First-principles data

Task: estimate the r2SCAN+rVV10 result for RbLuSe2 [No. 166].
Answer: crystallographic density Dx 6.01 g/cm³, energy relative to competing phases -187 meV/atom and atomisation energy per atom 4.68 eV/atom

Task: estimate the HSE06 hybrid DFT result for K2PdH6 [Fm-3m].
Answer: theoretical smallest direct band-gap energy Eg,dir 4.54 eV

Q: What does DFT (PBE) give for ZrO2 [No. 12]?
A: The ΔHf is -3.38 eV/atom.
Measurements on ZrO2 (P21/c) find a formation enthalpy of -1097 kJ/mol (298 K, NIST-JANAF thermochemical tables).

Q: What does r2SCAN+rVV10 give for FeAl4(PO4)5 [No. 2]?
A: The maximum local moment m_max is 3.77 Bohr magnetons, the net magnetization is 0.00 T and the energy advantage of parallel spin alignment over the best alternative arrangement is -16 meV per magnetic atom.

Task: estimate the PBEsol+U+V result for VOF2 [P4/nmm] (element: V).
Answer: mean Hubbard parameter U from linear-response calculations 6.20 eV, average intersite interaction V with the ligands from linear-response theory 1.48 eV and d-orbital contribution to the valence band maximum from PBEsol+U+V 55 %

Q: What does HSE06 hybrid DFT give for Ca3AlSb3 [Pnma]?
A: The theoretical smallest direct band-gap energy Eg,dir is 0.97 eV.

Task: estimate the r2SCAN+rVV10 result for Rb2Tl8S5 [C2/m].
Answer: volume per atom 31.8 Å³/atom

Task: estimate the r2SCAN meta-GGA result for Hf2Te [No. 194].
Answer: ΔHf -0.50 eV/atom